Task: estimate the DFT-PBEsol result for NpPd₃ (space group No. 194).
Answer: cell volume per atom 16.9 Å3/atom
In the lab, NpPd3 (Pm-3m) shows a volume of 16.84 Å³/atom (diffraction).

Q: What does DFT-PBEsol give for InYZn (space group No. 189)?
A: The cell volume per atom is 21.9 Å3/atom.

Q: What does DFT-PBEsol give for Co₂ScTi₄Y (space group No. 6) (under 5 GPa pressure)?
A: The average DOS within approximately ±0.2 eV of the Fermi level is 1.210 states/eV per atom.

Q: What does DFT-PBEsol give for gadolinium orthovanadate (space group No. 141) (+1.5% [110] uniaxial strain) (remark: doubtful)?
A: The hole effective mass (harmonic mean over directions) is 5.473 m_0.

Task: estimate the DFT-PBEsol result for MnFe6Ga6 (space group Immm).
Answer: cell volume per atom 13.3 Å3/atom

Q: What does revPBE0 give for pyrochlore Lu₂O₇Pt₂ (-3.6% (111) biaxial strain)?
A: The calculated smallest valence-to-conduction band gap at the same k-point is 4.410 eV and the median of the optical transition energies is 8.969 eV.

Q: What does B3LYP give for delafossite copper(I) gallium oxide (space group No. 166) ([11̄00]–[0001] shear strain: +3.38%)?
A: The calculated smallest valence-to-conduction band gap at the same k-point is 4.094 eV.
Experimentally, unstrained CuGaO2 (Pna21) has a band gap of 1.47 eV (powder, diffuse reflectance absorption edge).

Task: estimate the DFT-PBEsol result for Ga₂GeO₇Sn (space group No. 8) (at the lattice parameters of In₂SnGeO₇) (remark: doubtful).
Answer: hole effective mass (harmonic mean over directions) 1.724 m_0

Q: What does DFT (r2SCAN) give for rocksalt indium(III) arsenide (space group No. 225) (remark: doubtful)?
A: The C11 is 149.3 GPa.

Task: estimate the GLLB-SC result for Cd₂PbS₃ (space group No. 156).
Answer: hole effective mass (harmonic mean over directions) 0.950 m_0

Task: estimate the HSE06+D3(BJ) result for C3H3BrN2S3 (space group P21/m) (-1.5% biaxial strain in the (001) plane).
Answer: calculated band gap Eg 2.19 eV

Task: estimate the SCAN+rVV10 result for O₆Pb₃Se (space group No. 148).
Answer: hole effective mass (harmonic mean over directions) 0.956 m_0